Calculated properties

1. ordered MgNi₂As₀.₅P₁.₅ in No. 38, +1.8% shear, axes [100] and [001]: MACE-MPA-0 (machine-learned potential) (remark: without LO-TO splitting) top zone-centre optical mode 446 cm⁻¹
2. 3R-MoSe₂ in No. 160, ε = +1.5% along [11̄00], all other strain components zero: GFN1-xTB (tight binding) computed VBM–CBM gap 0.9 eV; vs experiment: MoSe2 (R3m): optical gap = 1.54 eV (nanostructure, 1 layer, photoluminescence)
3. rock-salt CaO in Fm-3m, -2% biaxial strain in the (110) plane: PBEsol0 (remark: without LO-TO splitting) top zone-centre optical mode 345 cm⁻¹; vs experiment: unstrained CaO (Fm-3m): highest zone-centre phonon = 311 cm⁻¹
4. AlInLaY in No. 216: DFT (r2SCAN) enthalpy of formation -0.5 eV/atom
5. AsBaP in No. 11: DFT (r2SCAN) mean distance between the phosphorus site and the 2 closest atoms 2.313 angstrom
6. Ti3MnFe2 in P4/mmm: MGGAC DOS within ~0.2 eV of EF 0.402 states/eV per atom, spin polarisation in the vicinity of the Fermi level -58.26 %, largest single-site spin moment (m_max) 1.470 μB
7. In₂Ni₃Se₂ shandite, under biaxial strain of -1.5% in the (112̄0) plane: DFT-PBEsol average volume per atom 16 Å3/atom
8. Mo₂P₄TaW in No. 25: DFT-PBEsol enthalpy of formation -0.8 eV/atom
9. Ge₄Si₃Sn₅ in No. 156: DFT (r2SCAN) softest optical mode frequency at q = 0 (negative if unstable) 29.75 cm⁻¹
10. ordered Cd₀.₂₅Hg₀.₂₅Zn₀.₅Te in No. 82: r2SCAN0 computed VBM–CBM gap 2.2 eV
11. ordered Ba₂Al₀.₅Ga₁.₅O₅ in No. 42: r2SCAN+rVV10 (remark: doubtful) directionally averaged hole effective mass (harmonic mean) 2.136 m₀
12. Al₃AsBP₃ in No. 25: PET-OMAD-S (machine-learned potential) polycrystalline shear modulus in the Voigt-Reuss-Hill approximation 47.33 GPa, polycrystalline Young's modulus (Hill) 121.2 GPa, VRH Poisson's ratio 0.280, Vickers hardness HV from an empirical formula 7.146 GPa, longitudinal sound speed in the polycrystalline material 7.301 km s⁻¹, vt (polycrystal) 4.035 km s⁻¹